Simulation summary

ZrLaBa2O6 in C2/m by MACE-MPA-0 (machine-learned potential) (remark: without LO-TO splitting) → maximum zone-center phonon frequency (no LO-TO splitting) 626 cm^-1
half-Heusler BiCoHf by LDA → electron effective mass 1.41 mₑ
ordered Sn0.25Si0.75 in Cm, (001) in-plane biaxial strain of +3%, no out-of-plane cell relaxation by GFN1-xTB (tight binding) (remark: without LO-TO splitting) → maximum zone-center phonon frequency (no LO-TO splitting) 433 cm^-1
BSi2As in I-42d, at 1.5 GPa by LDA → lowest Γ-point phonon frequency excluding acoustic modes (imaginary reported as negative) 145.2 cm^-1
Pd3PtPb4 in Pm, on the lattice of Pd3PtSn4 by HSE06 → computed energy band gap 0.00 eV
Al6ScY in P-6m2 by PET-OMat-S (machine-learned potential) → lowest Γ-point phonon frequency excluding acoustic modes (imaginary reported as negative) 139.8 cm^-1
InCuZr6 in Pm-3 by WC → DOS near E_F (about ±0.2 eV) 0.927 states/eV per atom
Ba2Cu2STeSe in Cm by r2SCAN (remark: without LO-TO splitting) → maximum zone-center phonon frequency (no LO-TO splitting) 256 cm^-1
GaNbO4 in F-43m by SevenNet-0 (machine-learned potential) → volume per atom 26.0 Å³/atom; vs measured: GaNbO4 (C2): volume 12.59 Å³/atom (diffraction)
tricopper silicide in Pmmm by PBEsol → resistivity ρ at 300 K 6.9 μΩ·cm; vs measured: Cu3Si (phase not stated): resistivity 53 μΩ cm (film, 293 K)
Ti2WS5Te in P3m1 by LDA → DOS near E_F (about ±0.2 eV) 0.714 states/eV per atom, DOS spin polarization near E_F 6.13 %, largest on-site spin moment 0.092 μB
SrPdCu4 in P-6m2 by optB86b-vdW → enthalpy of formation -0.21 eV/atom